Computed values

crystal & symmetry & case & theory & cell volume per atom [A^3/atom] & expt. \\
\hline
SnHgS2 & P-3m1 & - & HISS+SOC & 27.2 & - \\
A-La2O3 & - & +1.5% uniaxial deformation along [1-100] & r²SCAN0 & 16.3 & unstrained La2O3 (Ia-3): volume 18.62 Å³/atom (diffraction) \\
Al4NSb3 & I-42m & +4.5% uniaxial deformation along [110] & DFT (r2SCAN) & 23.3 & - \\
GdIr2Ga2 & I4/mmm & -2% uniaxial deformation along [001] & hybrid DFT (HSE06) & 17.8 & - \\
Nb3VPt6Zn2 & I4mm & - & DFT-PBEsol & 14.9 & - \\
LaCoBN & P4/nmm & - & DFT (r2SCAN) & 12.8 & - \\
HfRhCo4 & F-43m & - & MACE-MPA-0 (machine-learned potential) & 12.9 & - \\
Pd3In & Pm-3m & +2% uniaxial deformation along [001] & DFT (r2SCAN) & 16.0 & - \\
Hf2Nb2CN3 & Cmmm & - & DFT-PBEsol & 11.2 & - \\
lime (CaO) & - & -3% uniaxial deformation along [110] & PET-OMat-S+D3(BJ) (machine-learned potential) & 13.5 & unstrained CaO (Fm-3m): volume 13.92 Å³/atom (298 K, diffraction) \\
CuAl2-type FeGe2 & - & -1.6% uniaxial deformation along [001] & PET-OMat-S (machine-learned potential) & 14.4 & - \\
LiAgInCl3 & Imm2 & - & DFT (r2SCAN) & 24.1 & - \\